Crystal	Symmetry	Case	Theory	Remark	Result	expt.
ordered NbW0.5Mo0.5Se4	No. 187	-	mBEEF	-	density of electronic states g(E) within roughly 0.4 eV on either side of the Fermi level 0.399 states/eV per atom	-
BaNi3Zn2	No. 191	-	DFT-LDA	-	density of electronic states g(E) within roughly 0.4 eV on either side of the Fermi level 0.526 states/eV per atom	-
Zr2AgIn	No. 123	neutral O interstitial defect (O_i), 32-atom simulation cell	mBEEF	-	density of electronic states g(E) within roughly 0.4 eV on either side of the Fermi level 0.728 states/eV per atom	-
La3Zn2Ga	No. 65	-	r2SCAN+D3(BJ)	-	calculated bandgap 0.0 eV	-
Ti5CrN6	No. 12	(010) surface plane, 4.4 Å thick	HSE	not the ground state; doubtful	work function 3.3 eV	-
ordered MgS0.2Se0.8	No. 71	(010) surface plane, 10.8 Å thick	r²SCAN	-	surface energy 0.4 J/m^2	-
BaPdSn	No. 198	neutral Pd vacancy (V_Pd), 24-site supercell, all Δμ = 0 relative to the elemental phases	PET-MAD-S 1.6 (machine-learned potential)	-	ΔEf 1.2 eV	-
MnPd8	No. 139	-	GGA-PBEsol	-	density of electronic states g(E) within roughly 0.2 eV on either side of the Fermi level 1.390 states/eV per atom; spin polarisation of the electronic states near the Fermi level 13.75 %; G_VRH 63.79 GPa; E_Hill 172.3 GPa; C11 300.3 GPa; C12 107.8 GPa	-
HfCoGe	No. 62	(100) surface plane, 12.8 Å thick	GGA-PBEsol	-	density of electronic states g(E) within roughly 0.2 eV on either side of the Fermi level 0.720 states/eV per atom	-
W2Cr2CN3	No. 187	-	HSE	-	density of electronic states g(E) within roughly 0.4 eV on either side of the Fermi level 0.427 states/eV per atom	-
ZrTi2InB	P2/m	Nb substituting for Zr, 1 in 6	DFT-LDA	-	density of electronic states g(E) within roughly 0.4 eV on either side of the Fermi level 0.716 states/eV per atom	-
EuAuAs	No. 194	(11-20) surface plane, 6.6 Å thick	HISS	-	calculated bandgap 0.0 eV	bulk EuAuAs (P63/mmc): band gap 0 eV (metallic, no gap)
LaYPt2	No. 38	(010) surface plane, 11.5 Å thick	GGA-PBEsol	-	surface energy 1.3 J/m^2	-
NiTeO2	No. 1	-	HSE	-	calculated maximum gap around the Fermi energy 1.338 eV; calculated gap between the highest occupied and lowest unoccupied levels 1.338 eV; largest local magnetic moment (spin contribution) 1.581 μB	-
SrZn2GeSi	No. 107	(100) surface plane, 8.7 Å thick	r²SCAN	-	surface energy 0.9 J/m^2	-
Fe7Ga3	C2/m	(100) surface, 12.7 Å film	PBEsol+DMFT	-	largest lasting magnetic moment of any d shell in the paramagnetic regime 2.440 μB; max. d-shell μ_inst 2.687 μB	-
ScPd7Ga2	No. 139	-	r²SCAN	-	calculated bandgap 0.0 eV	-
Hf2RuAu6	No. 12	(001) surface plane, 6.2 Å thick	r²SCAN	-	surface energy 1.6 J/m^2	-
AgSn2Sb	No. 166	-	PET-OMat-S (machine-learned potential)	without LO-TO splitting	highest-frequency Γ mode without LO–TO splitting 107 cm^-1	-
Cs2Ag2TiS4	No. 132	Sb atom occupying a Ti lattice site (Sb_Ti), substituted fraction x = 1/4	DD-PBE0	doubtful	calculated maximum gap around the Fermi energy 1.292 eV	undoped Cs2Ag2TiS4 (P42/mcm): band gap 2.44 eV (optical absorption)
VPt8	No. 139	(110) surface plane, 5.9 Å thick	WC	-	density of electronic states g(E) within roughly 0.2 eV on either side of the Fermi level 0.993 states/eV per atom	-
ScPtSn	No. 189	-	GGA-PBEsol	-	cell volume per atom 19 A^3/atom	ScPtSn (P-62c): volume 19.13 Å³/atom (diffraction)
MnHfSb2	No. 164	(10-10) surface plane, 13.7 Å thick	HSE12	-	density of electronic states g(E) within roughly 0.2 eV on either side of the Fermi level 0.258 states/eV per atom; spin polarisation of the electronic states near the Fermi level 10.37 %; largest local magnetic moment (spin contribution) 4.359 μB	-
Ta7Ni6	No. 166	W atom occupying a Ta lattice site (W_Ta) (15-fold site), substituted fraction x = 1/28	PET-MAD-S 1.6 (machine-learned potential)	-	energy of substitution 0.6 eV	-
ordered Ir3Te0.5S1.5	No. 146	-	GGA-PBEsol	-	E_f 0.2 eV per atom	-
MgCdZn6O8	P3m1	neutral O vacancy (site 3 of 4), 32-atom cell	r²SCAN	-	average nearest-neighbor outward relaxation at the defect site -0.064 Å; largest displacement of a host atom 0.118 Å	-
Hf5CN4	No. 139	(110) surface plane, 9.0 Å thick	HSE	-	density of electronic states g(E) within roughly 0.2 eV on either side of the Fermi level 0.180 states/eV per atom	-
Ta3WIr4	No. 47	Pt atom occupying an Ir lattice site (Pt_Ir) (next to 4 Ir, 6 Ta and 2 W), substituted fraction x = 1/16	BEEF-vdW	-	density of electronic states g(E) within roughly 0.4 eV on either side of the Fermi level 0.635 states/eV per atom	-
ScMo5	No. 65	neutral Sc on the Mo site (Sc_Mo) (next to 6 Mo and 2 Sc), 36-atom simulation cell	HSE	-	density of electronic states g(E) within roughly 0.4 eV on either side of the Fermi level 0.551 states/eV per atom	-
HfVMn4	F-43m	Ta substituting for Hf, 1 in 4	GGA-PBEsol	-	cell parameter a 6.673 Å; ⟨dNN⟩ (dopant site, 16-fold coordination) 2.776 Å; volume change per atom -1.114 %	-
BaMgH4	No. 63	-	HISS	-	calculated min. direct gap 4.066 eV	-
chalcopyrite CdGeP2	-	vanadium atom occupying a Ge lattice site, substituted fraction x = 1/8	r2SCAN+D3(BJ)-ATM	-	total spin moment per cell 1 μB; largest local magnetic moment (spin contribution) 1.048 μB	-